First-principles data

## wurtzite ZnS
DFT-PBEsol results
V/N: 19 Å³/atom
measured: volume = 19.81 Å³/atom (diffraction)

## Au (space group I4/mmm, #139)
DFT-PBEsol results
V/N: 17 Å³/atom
measured: Au (Fm-3m): volume = 16.96 Å³/atom (diffraction)

## Ni2AuAg (space group C2/m), no spin
DFT-PBE results
V/N: 14 Å³/atom

## Y2PN (space group P4/mmm)
MACE-MPA-0 (machine-learned potential) results
V/N: 19 Å³/atom

## Hg2 Na1 (space group Fd-3m, #227), at 2.5 GPa
MACE-MPA-0 (machine-learned potential) results
V/N: 25 Å³/atom
measured: Hg2 Na1 (P6/mmm) at ambient pressure: volume = 23.58 Å³/atom (diffraction)

## BaSr3 (space group Fm-3m)
DFT-PBE results
V/N: 53 Å³/atom

## Ag6InSi (space group P4/mmm), +1% biaxial strain in the (001) plane
DFT-r2SCAN results
V/N: 18 Å³/atom

## Co2 Fe3 (space group Fmmm, #69), +1.5% biaxial strain in the (001) plane
DFT-PBEsol results
V/N: 11 Å³/atom

## ordered Ga0.5Al0.5N (space group P3m1, #156), +2% uniaxial strain along [0001]
CHGNet 0.3.0 (machine-learned potential) results
V/N: 11 Å³/atom

## Co1 O4 Si1 Sr1 (space group Pnma, #62)
PBE+U results
V/N: 14 Å³/atom

## CsCl-type MgAu
MACE-MPA-0 (machine-learned potential) results
V/N: 18 Å³/atom
measured: volume = 17.48 Å³/atom (diffraction)

## ordered Mg0.25Cd0.75O (space group Cm, #8)
DFT-PBE results
V/N: 16 Å³/atom

## Fe2PtNi2 (space group Cm)
MACE-MPA-0 (machine-learned potential) results
V/N: 13 Å³/atom

## Ge5Sn (space group I-4m2), -0.75% uniaxial strain along [001]
DFT-PBEsol results
V/N: 25 Å³/atom

## B8 Os1 Rh3 (space group Amm2, #38)
DFT-r2SCAN results
V/N: 9 Å³/atom

## Mo1 Te4 Zr1 (space group P-6m2, #187)
rev-vdW-DF2 results
V/N: 28 Å³/atom

## B2 Fe1 Pd1 (space group Amm2, #38), +1.2% biaxial strain in the (001) plane
PET-OMat-S (machine-learned potential) results
V/N: 9 Å³/atom

## Ge1 Pb1 Sn2 (space group P3m1, #156), -2% uniaxial strain along [0001]
DFT-PBEsol results
V/N: 33 Å³/atom

## Li1 P4 Ru6 (space group P-6m2, #187)
DFT-PBE results
V/N: 14 Å³/atom

## Co1 Ir1 Ni1 Si6 (space group P3m1, #156), at 4.5 GPa
SCAN results
V/N: 13 Å³/atom

## Ge2 Ni3 Pd1 Si2 (space group Pm, #6)
DFT-PBEsol results
V/N: 13 Å³/atom

## Hg1 Na3 (space group Fm-3m, #225)
DFT-PBEsol results
V/N: 27 Å³/atom

## Fe3 Ni3 Si2 (space group Pmmm, #47), +1% biaxial strain in the (100) plane
DFT-PBE results
V/N: 11 Å³/atom

## ordered Hf0.5Zr0.5Se2 (space group I-4m2, #119)
DFT-r2SCAN results
V/N: 27 Å³/atom